Compound & Space group & Case & Functional & Remark & Result & expt. \\
\hline
chalcopyrite beryllium silicon nitride & - & +1.2% axial strain in the [001] direction & PBE & - & volume 9 Å3/atom & unstrained BeSiN2 (Pna21): volume 8.36 Å³/atom (diffraction) \\
cubic Al$_2$CoIr & Fm-3m & +2% axial strain in the [111] direction & PBEsol & - & volume 13 Å3/atom & - \\
monoclinic La$_4$O$_3$S$_3$ & P2/m & pressurized to 3 GPa & PBEsol & doubtful & hole effective mass (harmonic mean over directions) 0.623 mₑ & - \\
wurtz-stannite Cu$_2$MgS$_4$Si & - & - & PBE & - & E$_f$ -0.7 eV per atom & - \\
Ta2O5 & Cmmm & +1.6% biaxial strain in the (001) plane & PBEsol & doubtful & lowest zone-centre optic mode frequency (negative when imaginary) -70.43 cm^-1 & - \\
GeSiO4 & Cmmm & +2% biaxial strain in the (001) plane & PET-OMat-S+D3(BJ) (machine-learned potential) & - & strain energy E$_s$ 8.383 meV/atom; avg. in-plane stress (+ = tension) 7.269 GPa & - \\
CuPt-ordered Ga$_{0.5}$Al$_{0.5}$As & R3m & - & HSE06@PBE & - & calculated direct band gap 1.377 eV & - \\
orthorhombic Al$_4$Co$_2$RhRu & Pmm2 & +0.5% axial strain in the [001] direction & WC & - & electronic DOS in a window of about ±0.4 eV centered on the Fermi energy 0.400 states/eV per atom & - \\
LaScAl2O6 & R32 & - & AM05 & doubtful: it includes the strain energy of another functional's geometry & E$_f$ -3.3 eV per atom & - \\
NbReS$_6$W & - & two-dimensional (2D) nanosheet, uniaxial strain ε$_{yy}$ = -1%, y in-plane and ⊥ shortest lattice vector & HSE06@PBE & doubtful: the step to a band edge, which was taken from another method's bands, may not hold here & electron affinity (EA) 4.1 eV & - \\
tetragonal ordered Hf$_{0.25}$Zr$_{0.75}$O$_2$ & P-4m2 & +1.6% axial strain in the [110] direction & PBEsol & doubtful & hole effective mass (harmonic mean over directions) 1.428 mₑ & - \\
Li2SrSnS4 & I-42m & - & PBEsol & doubtful & CBM effective mass 0.67 mₑ & - \\
Zn5S4Se & I-4m2 & -2.4% biaxial strain in the (001) plane & HSEsol & - & calculated band gap 2.9 eV & - \\
trigonal AlGa$_5$N$_6$ & P31m & ε$_{biax}$ = +1.5% in the (0001) plane & PBE & without LO-TO splitting & top zone-centre optical mode 659 cm^-1 & - \\
monoclinic Ge$_2$Ni$_3$PdSi$_2$ & Pm & - & PET-OMat-S (machine-learned potential) & - & lowest zone-centre optic mode frequency (negative when imaginary) 112.4 cm^-1 & - \\
TaAs & I41md & - & CHGNet 0.3.0 (machine-learned potential) & - & volume 18 Å3/atom & - \\
hexagonal GeTe (germanium telluride) & P6$_3$mc & - & rev-vdW-DF2 & - & energy relative to the rock-salt phase 162.4 meV/atom & - \\
Re2S3Te & P3m1 & - & PBE+D3(BJ) & - & density ρ 8.845 g/cm³; mean NN distance 2.445 Å; lattice parameter a 3.230 Å; unit-cell parameter c 12.39 Å; mean bond length between the Re site and its 6 nearest neighbours 2.482 Å & - \\
trigonal ordered W$_{0.5}$Mo$_{0.5}$Al$_5$ & P312 & - & MACE-MPA-0 (machine-learned potential) & - & compression modulus 146 GPa & - \\
monoclinic CoGeNi$_3$Si$_3$ & Pm & pressurized to 3 GPa & PBEsol & - & distance from Ge to its farthest first-shell neighbor 2.641 Å; volume strain ε$_V$ -1.560 % & - \\
GaI3O9 & P63 & on the lattice of AlI3O9 & PBEsol & - & mean NN distance 1.849 Å; mean bond length between the Ga site and its 6 nearest neighbours 1.967 Å & - \\
orthorhombic ordered Ga$_{0.4}$Al$_{0.6}$ & Immm & - & r²SCAN & - & electronic DOS in a window of about ±0.2 eV centered on the Fermi energy 0.362 states/eV per atom & - \\
Cr2Se3 & R-3 & - & r²SCAN & - & total magnetic moment per atom 0.0 μ_B/atom & - \\
rhombohedral CNRuTi & R3m & - & PET-MAD-S 1.6 (machine-learned potential) & without LO-TO splitting & top zone-centre optical mode 632 cm^-1 & - \\